compound	symmetry	system	functional	result	experimental value
monoclinic Sn2BiSe2I3	C2/m, monoclinic	-	r2SCAN+rVV10	net magnetic moment μ 0.00 μB/atom	-
strontiofluorite (SrF2)	-	-	r2SCAN0	volume 16.0 Å³/atom	volume 15.54 Å³/atom (diffraction)
(Br2)(Cl2)(ICl3)	P1	-	rev-vdW-DF2	net magnetic moment μ 0.00 μB/atom	-
tetragonal protactinium chloride (PaCl4)	I4_1/amd, tetragonal	-	r2SCAN+rVV10	ΔHf -2.29 eV per atom	formation enthalpy -1045 kJ/mol (give or take 0.027, at 298 K, from enthalpies of solution)
monoclinic Nb6C5	C2/m	-	PBE	crystallographic density Dx 7.61 g/cm3; E_compound − E_competing phases -76 meV/atom; E_coh 8.01 eV per atom; DOS(EF) 0.38 per eV per atom	-
orthorhombic rubidium lithium copper chloride (Rb2LiCuCl6)	Pnnm, orthorhombic	-	r2SCAN+rVV10	volume 24.0 Å³/atom	-
Fe3O4	Imma	transition: Curie	PBE+U linear response	Weiss constant θ from linear-response Jij -897 K; linear-response magnon bandwidth W 139 meV; spin-wave stiffness D from linear response 579 meV Å²	-
CePO4	P6222	-	r2SCAN+U	volume 15.9 Å³/atom	CePO4 (P21/c): volume 12.45 Å³/atom (diffraction)
monoclinic CoAsO4	P2/c, monoclinic	-	r2SCAN+U	crystallographic density Dx 6.23 g/cm3; E_compound − E_competing phases 61 meV/atom	-
triclinic silver niobium oxide (Ag2Nb4O11)	P-1, triclinic	-	r²SCAN	volume 13.3 Å³/atom	Ag2Nb4O11 (Cc): volume 12.12 Å³/atom (diffraction)
orthorhombic Rh4EuBH2	Cmmm, orthorhombic	-	r²SCAN	ΔHf -0.38 eV per atom	-
rhombohedral intermetallic Sc2FeCo3	R-3m, rhombohedral	-	r²SCAN	site magnetic moment (max.) 2.60 μB; saturation magnetization 0.70 T; abs(P(EF)) 51 %; min(E_non-FM) − EFM 105 meV per magnetic atom	-
orthorhombic potassium iridium arsenide (KIr4As2)	Cmmm, orthorhombic	-	r²SCAN	crystallographic density Dx 11.62 g/cm3; E_compound − E_competing phases 97 meV/atom; E_coh 5.30 eV per atom; DOS(EF) 0.74 per eV per atom	-
As3POS5	P1	-	r2SCAN+D4	net magnetic moment μ 0.00 μB/atom	-
hexagonal intermetallic Lu3Ni2Tl4	P-6, hexagonal	-	r²SCAN	volume 21.2 Å³/atom	-
hexagonal intermetallic MgAu2Ga	P6_3/mmc, hexagonal	-	r²SCAN	ΔHf -0.44 eV per atom	-